First-principles data

In2Ga2AlSb5 [No. 44] was studied in r2SCANh, where its volume per atom equals 31.1 Å^3/atom. Within DFT-HSE06, YInTe2 [No. 166] is found to have a computed bandgap of 0.42 eV. Within DFT (LDA), Ba2NiCu [R3m] is found to have an average DOS within approximately ±0.2 eV of the Fermi level of 1.011 states/eV per atom and an avg. Fermi velocity vF of 2.682 10⁵ m/s. LiRuF6 [No. 149] was studied in DFT-HSE06 (remark: without LO-TO splitting), where its highest optical phonon frequency at Γ equals 674 cm⁻¹. Hf3Ru2Ni [No. 123] was studied in SevenNet-l3i5 (machine-learned potential), where its softest optical mode frequency at q = 0 (negative if unstable) equals 40.75 cm⁻¹. Within MACE-MPA-0 (machine-learned potential), NbNi2 [No. 191] is found to have a stiffness matrix element C44 of 47.07 GPa, an isotropic Poisson ratio (VRH) of 0.357, a polycrystalline longitudinal elastic wave velocity vl of 5.846 km/s, a transverse wave speed cT in a polycrystalline solid of 2.758 km/s and a ΘD (elastic) of 390.8 K. Within DFT-HSE06, Ag2CdHfS2Te2 [Fmm2] (remark: doubtful) is found to have an average electron effective mass of 0.69 m0. Ni2CuAl3 [Cmmm] (at 20 GPa) was studied in DFT-PBEsol, where its softest optical mode frequency at q = 0 (negative if unstable) equals 99.29 cm⁻¹. Hg2SeTe [No. 156] (+2.25% axial strain in the [1-100] direction) was studied in DFT-PBEsol, where its volume per atom equals 31.8 Å^3/atom. FePtP [No. 129] was studied in DFT-r2SCAN, where its softest optical mode frequency at q = 0 (negative if unstable) equals 12.68 cm⁻¹. Within optB88-vdW, Hf4PtPd [No. 123] is found to have an average DOS within approximately ±0.2 eV of the Fermi level of 0.575 states/eV per atom. Within r2SCAN+D3(BJ), Ca4AsSeSCl [No. 119] is found to have an E_form of -2.22 eV atom⁻¹. Within DFT-HSE06, AlInO3 [No. 194] is found to have a softest optical mode frequency at q = 0 (negative if unstable) of -158.8 cm⁻¹. Within DFT-r2SCAN, TiRhCuPb [No. 216] is found to have a volumetric mass density of 10.88 g/cc, a ⟨dNN⟩ of 2.754 Å, an a-axis length of 6.360 Å and an average nearest-neighbor distance at the 8-coordinate Pb site of 2.754 Å. Si2GeC [No. 8] was studied in DFT-HSE06, where its average DOS within approximately ±0.2 eV of the Fermi level equals 0.256 states/eV per atom and its avg. Fermi velocity vF equals 9.509 10⁵ m/s. Within PET-OMAD-S (machine-learned potential), Ta2Ge [I4/mcm] is found to have a bulk elastic modulus of 196 GPa. LaRhNiGa2 [No. 119] (using the SrRhNiGa2 cell parameters) was studied in DFT-HSE06, where its computed bandgap equals 0.00 eV. Ti2VSi2Ge [Cmmm] was studied in DFT-r2SCAN (remark: without LO-TO splitting), where its highest optical phonon frequency at Γ equals 395 cm⁻¹. Within MACE-MPA-0 (machine-learned potential), TiRhCo2 [No. 139] (at a pressure of 4.5 GPa) (remark: without LO-TO splitting) is found to have a highest optical phonon frequency at Γ of 224 cm⁻¹. Within rVV10, TiSSe [No. 186] is found to have a volume per atom of 21.4 Å^3/atom. Sc4NbTe4 [C2/m] was studied in DFT-r2SCAN, where its volumetric mass density equals 5.538 g/cc, its ⟨dNN⟩ equals 2.884 Å, its a-axis length equals 15.58 Å, its unit cell dimension b equals 3.959 Å, its lattice constant c equals 9.374 Å and its lattice parameter β (conventional cell) equals 125.7 degrees. TiIn6 [Fm-3m] (on the lattice of ZrIn6) was studied in DFT-PBEsol, where its average DOS within approximately ±0.2 eV of the Fermi level equals 0.653 states/eV per atom. Within rev-vdW-DF2, Ca2PtIn [No. 123] (remark: without LO-TO splitting) is found to have a highest optical phonon frequency at Γ of 226 cm⁻¹. Within MACE-MPA-0 (machine-learned potential), Li2AgBiBr6 [No. 146] (+3% (0001) biaxial strain) is found to have a strain energy Es of 6.051 meV atom⁻¹ and a mean biaxial stress (tension positive) of 1.085 GPa. Mg5S4Te [No. 119] was studied in DFT (LDA) (remark: without LO-TO splitting), where its highest optical phonon frequency at Γ equals 387 cm⁻¹. LiCdSb [No. 186] was studied in PET-OMat-S (machine-learned potential), where its stiffness matrix element C44 equals 11.84 GPa, its isotropic Poisson ratio (VRH) equals 0.272, its polycrystalline longitudinal elastic wave velocity vl equals 2.949 km/s, its transverse wave speed cT in a polycrystalline solid equals 1.651 km/s and its ΘD (elastic) equals 186.7 K. Within TPSS, PbO (lead monoxide) [No. 44] (+1.6% (001) biaxial strain) is found to have a volume per atom of 19.5 Å^3/atom. When unstrained PbO (P4/nmm) is measured, the volume is 19.65 Å³/atom (30 K, diffraction). Within MS1, Pb2HfOS3 [Immm] is found to have a volume per atom of 22.2 Å^3/atom. ZrCrGe [No. 139] was studied in DFT-HSE06, where its computed bandgap equals 0.00 eV. Within GW (G₀W₀@r2SCAN), ScGe2InSeS4 [No. 8] is found to have a computed minimum vertical band gap of 1.580 eV. Within HISS+SOC, NbAs2 (niobium diarsenide) [No. 12] is found to have a volume per atom of 17.7 Å^3/atom. Measurements on it find a volume of 18.01 Å³/atom (295 K, diffraction). Within DFT-r2SCAN, Ca3Hg2P4 [No. 12] is found to have an E_form of -0.80 eV atom⁻¹.